First-principles data

Formula, Symmetry, System, Functional, Remark, Result, observed
skippenite (Bi2Se2Te), No. 166, -, HSE06+D3(BJ), -, calculated widest DOS gap near the Fermi level EF 1.275 eV; calculated HOMO-LUMO gap 1.275 eV, "Bi2Se2Te (alloy, R-3m): band gap = 0.25 eV (ARPES at 10-80 K)"
intermetallic NiTi, No. 139, -, DFT (r2SCAN), -, lattice parameter a 6.100 Å; length of lattice vector c 11.53 Å; crystal density 6.598 g/cc; mean NN distance 2.507 Å; mean interatomic distance between titanium and its 8 nearest neighbouring atoms 2.600 Å, NiTi (phase not stated): density = 6.5 g/cm³ (shape-memory alloy)
Zr3Sb4 (zirconium antimonide), No. 139, -, DFT (PBEsol), -, density of states within about 0.4 eV of the Fermi energy 0.523 states/eV per atom; isotropic shear modulus μ (Hill approximation) 57.30 GPa; Hill-averaged Young's modulus 140.5 GPa; C11 148.4 GPa; C12 90.27 GPa; C13 38.79 GPa, -
CaPtSiGe2, I4mm, "(100) surface, 13.1 Å film", DFT-LDA, -, density of states within about 0.2 eV of the Fermi energy 0.352 states/eV per atom, -
ordered Al0.25In0.75N, No. 221, -, DFT (PBEsol), -, V/N 11.7 Å^3/atom, -
Sc5Pd2Au, I4/mcm, "Hf substituting for Sc (12-fold site), 1 in 20", HSE12s, -, density of states within about 0.4 eV of the Fermi energy 0.762 states/eV per atom, -
RuLaAsO(100) slab, No. 129, slab thickness = 8.2 Å, DFT-LDA, doubtful: it includes the strain energy of another functional's geometry, surface energy 1.61 J/m², -
intermetallic Pd2In3, No. 164, "silver dopant on a palladium site (AgPd), substituted fraction x = 1/12", SevenNet-0 (machine-learned potential), -, ΔE_sub 1.10 eV, -